Selenium at the bromine position in trigonal Mg4AsBr3Cl2 in P31m, trigonal (1 out of 9) was studied in PBEsol, where its theoretical widest DOS gap near the Fermi level E<sub>F</sub> equals 0.979 eV and its theoretical electronic gap between occupied and empty levels equals 0.490 eV.
A neutral V<sub>P</sub> center (site 4 of 4) in Al<sub>3</sub>P<sub>2</sub>As in P1 (24-atom simulation cell) was studied in WC, where its theoretical widest DOS gap near the Fermi level E<sub>F</sub> equals 0.343 eV and its theoretical electronic gap between occupied and empty levels equals 0.000 eV.
Within r2SCAN, Sr<sub>2</sub>NiWO<sub>6</sub> in I4/m is found to have a theoretical widest DOS gap near the Fermi level E<sub>F</sub> of 2.240 eV and a theoretical electronic gap between occupied and empty levels of 2.240 eV. Measurements on Sr2NiWO6 (I4/m) find a band gap of 3.3 eV (powder, UV-vis diffuse reflectance).
Within HSE06, CsCdBr<sub>3</sub> in P6<sub>3</sub>/mmc is found to have a theoretical widest DOS gap near the Fermi level E<sub>F</sub> of 3.933 eV and a theoretical electronic gap between occupied and empty levels of 3.933 eV. When CsCdBr3 (P63/mmc) is measured, the optical gap is 4.1 eV (experimental value quoted from earlier work).
Within LDA, Cd substituting for In in InAl2N3 in Cmc21 (1 in 6) is found to have a theoretical widest DOS gap near the Fermi level E<sub>F</sub> of 2.082 eV and a theoretical electronic gap between occupied and empty levels of 0.000 eV.
Within r2SCAN, Ge3SiO8 in C2 is found to have a theoretical widest DOS gap near the Fermi level E<sub>F</sub> of 4.584 eV and a theoretical electronic gap between occupied and empty levels of 4.584 eV.
Within HSE06@PBE, Mg3F2Br4 in I4/mmm is found to have a theoretical widest DOS gap near the Fermi level E<sub>F</sub> of 4.528 eV and a theoretical electronic gap between occupied and empty levels of 4.528 eV.
Within mBJ, As substituting for Te in PbGeSTe in R3m (14.3% As) is found to have a theoretical widest DOS gap near the Fermi level E<sub>F</sub> of 0.816 eV and a theoretical electronic gap between occupied and empty levels of 0.000 eV.
A neutral Te<sub>i</sub> center in Li<sub>2</sub>Sr<sub>2</sub>CTe in Pmn2<sub>1</sub> (24-atom simulation cell) was studied in PBEsol, where its theoretical widest DOS gap near the Fermi level E<sub>F</sub> equals 0.379 eV and its theoretical electronic gap between occupied and empty levels equals 0.379 eV.
A neutral V<sub>S</sub> center (site 1 of 4) in MgZn<sub>3</sub>S<sub>4</sub> in P3m1 (32-atom simulation cell, +1% equibiaxial strain parallel to (0001)) was studied in GLLB-SC, where its theoretical widest DOS gap near the Fermi level E<sub>F</sub> equals 2.731 eV and its theoretical electronic gap between occupied and empty levels equals 2.731 eV. In the lab, Zn0.75Mg0.25S (alloy, P63mc) shows a band gap of 3.95 eV (film, 300 K, optical transmission).
Within HSE06, InSc2AlN4 in P-4m2 is found to have a theoretical widest DOS gap near the Fermi level E<sub>F</sub> of 2.884 eV and a theoretical electronic gap between occupied and empty levels of 2.884 eV.
A neutral C-on-Si antisite (site 3 of 3) in 6H-SiC in P63mc (48-atom cell) was studied in HSE06, where its theoretical widest DOS gap near the Fermi level E<sub>F</sub> equals 2.862 eV and its theoretical electronic gap between occupied and empty levels equals 2.862 eV. As measured, undoped SiC (6H, P63mc) has a band gap of 3.02 eV (indirect).
Within r²SCAN+D3(BJ), a N<sub>O</sub> center in montroydite (HgO) in Pnma (1 out of 16) is found to have a theoretical widest DOS gap near the Fermi level E<sub>F</sub> of 1.268 eV and a theoretical electronic gap between occupied and empty levels of 1.268 eV. In experiments on undoped HgO (Pnma), the band gap is 1.9 eV (powder).
In2Ga2P3As in R3m was studied in PBEsol, where its theoretical widest DOS gap near the Fermi level E<sub>F</sub> equals 0.200 eV and its theoretical electronic gap between occupied and empty levels equals 0.200 eV.
A neutral V<sub>Al</sub> center (next to 1 As and 3 Sb) in Al<sub>2</sub>AsSb in R3m (28-atom simulation cell) was studied in revTPSS, where its theoretical widest DOS gap near the Fermi level E<sub>F</sub> equals 0.319 eV and its theoretical electronic gap between occupied and empty levels equals 0.000 eV.
A neutral V<sub>Zn</sub> center (4-fold site) in NaScZn<sub>4</sub>N<sub>4</sub> in P2/m (30-atom simulation cell) was studied in HSEsol (remark: doubtful: the moment doesn't fit the electron count, so bands are partly filled on this k-mesh), where its theoretical widest DOS gap near the Fermi level E<sub>F</sub> equals 1.060 eV, its theoretical electronic gap between occupied and empty levels equals 0.000 eV, its net μ<sub>spin</sub> per cell equals 1.252 Bohr magnetons and its largest atomic spin magnetic moment equals 0.458 Bohr magnetons.